{"compound": "LaReC2", "space_group": "Pnma", "method": "r2SCAN meta-GGA", "formation energy [eV/atom]": -0.08}
{"compound": "TlBiPo2", "space_group": "R-3m", "method": "r2SCAN+rVV10", "formation energy [eV/atom]": -0.22}
{"compound": "Mn2CrTi2N5", "space_group": "R3m", "method": "r2SCAN+rVV10", "formation energy [eV/atom]": -1.20}
{"compound": "VReB2", "space_group": "I41md", "method": "DFT (PBE)", "formation energy [eV/atom]": -0.58}
{"compound": "NaMnNi2P2", "space_group": "P-3m1", "method": "r2SCAN meta-GGA", "formation energy [eV/atom]": -0.55}
{"compound": "Rb3Co2O5", "space_group": "Ama2", "method": "r2SCAN+U", "formation energy [eV/atom]": -1.36}
{"compound": "CsAgF5", "space_group": "Cmmm", "method": "r2SCAN meta-GGA", "formation energy [eV/atom]": -1.67}
{"compound": "rock-salt SnSb", "method": "r2SCAN+rVV10", "formation energy [eV/atom]": -0.01}
{"compound": "Ba6Mn2PdTe3O18", "space_group": "P-3m1", "method": "r2SCAN+U", "formation energy [eV/atom]": -2.27}
{"compound": "Cu2ThSe3", "space_group": "C2/m", "method": "r2SCAN+rVV10", "formation energy [eV/atom]": -1.07}
{"compound": "GdAg2Zn", "space_group": "Fm-3m", "method": "r2SCAN meta-GGA", "formation energy [eV/atom]": -0.17}
{"compound": "Li2MoF6", "space_group": "P42/mnm", "method": "DFT (PBE)", "formation energy [eV/atom]": -2.69}
{"compound": "SmRh2", "space_group": "P6/mmm", "method": "DFT (PBE)", "formation energy [eV/atom]": -0.44, "measured": "SmRh2 (Fd-3m): formation enthalpy = -196.5 kJ/mol (direct synthesis calorimetry at 1273 K)"}
{"compound": "Ca2TaN3", "space_group": "Cmc21", "method": "DFT (PBE)", "formation energy [eV/atom]": -1.26}
{"compound": "Hf4N3", "space_group": "R-3m", "method": "r2SCAN meta-GGA", "formation energy [eV/atom]": -1.69}
{"compound": "LiCo2F6", "space_group": "P42nm", "method": "r2SCAN+U", "formation energy [eV/atom]": -2.47}
{"compound": "CePd3Al5", "space_group": "Cmcm", "method": "r2SCAN meta-GGA", "formation energy [eV/atom]": -0.74}
{"compound": "FeBr3", "space_group": "R-3", "method": "r2SCAN+U+rVV10", "formation energy [eV/atom]": -0.66, "measured": "formation enthalpy = -268.2 kJ/mol (298 K)"}
{"compound": "moschelite (HgI)", "method": "vdW-DF3-opt2", "formation energy [eV/atom]": -0.23, "measured": "formation enthalpy = -120.9 kJ/mol for Hg2I2 (298 K)"}
{"compound": "Rb2CuMnCl6", "space_group": "I4/mmm", "method": "r2SCAN+rVV10", "formation energy [eV/atom]": -1.73}
{"compound": "Sr4Bi2O", "space_group": "I4/mmm", "method": "DFT (PBE)", "formation energy [eV/atom]": -1.49}
{"compound": "NaB3O5", "space_group": "P1", "method": "r2SCAN meta-GGA", "formation energy [eV/atom]": -2.50, "measured": "Na2B6O10 (phase not stated): formation enthalpy = -1094.7 kcal/mol, or -2.6373 eV/atom (polycrystal, 298 K, solution calorimetry)"}
{"compound": "KRuF6", "space_group": "R-3", "method": "r2SCAN meta-GGA", "formation energy [eV/atom]": -2.38}
{"compound": "Cu2CoO3", "space_group": "Pmmn", "method": "r2SCAN meta-GGA", "formation energy [eV/atom]": -0.84}